{"formula": "NbTiSr₂O₆", "sg": "P4/mmm", "case": "-1.6% strain applied along the [100] axis", "xc": "MACE-MPA-0 (machine-learned potential)", "volume [Å³ per atom]": 12.9}
{"formula": "Ba2TiPbO6", "sg": "Fm-3m", "case": "-2.4% biaxial strain in the (001) plane", "xc": "DFT-PBEsol", "volume [Å³ per atom]": 13.6}
{"formula": "CuAl2-type dichromium boride", "xc": "DFT-PBEsol", "volume [Å³ per atom]": 9.1, "experiment": "volume 9.67 Å³/atom (diffraction)"}
{"formula": "WNbS₄", "sg": "Cm", "case": "(100)-plane biaxial strain: +1.2%", "xc": "PBE+D3(BJ)", "volume [Å³ per atom]": 18.1}